Simulation summary

Within HSE06 hybrid DFT, Li$_2$MgSi$_4$Se$_2$S$_2$ [P$\bar{3}$m1, trigonal] is found to have a calculated minimum vertical gap between the valence and conduction bands of 1.46 eV and a calculated fundamental gap including spin–orbit effects of 1.40 eV. Measurements on CuAlO2 (R-3m) find a volume of 10.04 Å³/atom (diffraction). 3R-copper aluminum dioxide was studied in r2SCANh, where its atomic volume equals 9.8 A^3/atom. C$_{11}$H$_9$BN$_2$F$_4$ [P1, triclinic] was studied in r2SCAN+rVV10, where its magnetization M equals 0.00 μB/atom. Within r2SCAN meta-GGA, elemental tantalum [Pm$\bar{3}$n, cubic] is found to have a magnetization M of 0.00 μB/atom. LiIn2AsS2 [I-4m2] was studied in HSE06 hybrid DFT, where its calculated band gap equals 1.55 eV. Within PBEsol, with HSE06's band energies, chalcopyrite BeSiN2 [I-42d] (carriers: holes) is found to have a percentage of hole resistivity due to acoustic phonon scattering (rounded to the nearest 5%) of 35 % and a HSE06 valence-band density-of-states mass of 4.06 m_e. Within r2SCAN+rVV10, AuIn$_3$Te$_5$ [P1, triclinic] is found to have a magnetization M of 0.00 μB/atom. Within Boltzmann equation in PET-MAD, on a structure that the potential relaxed and DFT didn't, Lu$_4$HfGeSiO$_{12}$ [C2, monoclinic] (temperature: 300) is found to have a wave-like tunneling fraction of κ$_L$ at room temperature from the Boltzmann transport equation with a machine learning potential of 3.73 %, a MLIP-BTE ratio of four-phonon to total scattering for heat-conducting modes at room temperature of 2.8 %, a Λ at κ$_{cum}$/κ$_L$ = 0.5 (MLP-based phonon BTE, 300 K) of 86.2 nm, a κ$_{ph}$(300 K) along a from Boltzmann transport with a machine-learned force field of 12.74 W/(m K), a MLIP-BTE κ$_l$ ∥ b at room temperature of 10.80 W/(m K) and a κ$_L$ along c at room temperature (MLIP-BTE) of 10.30 W/(m K).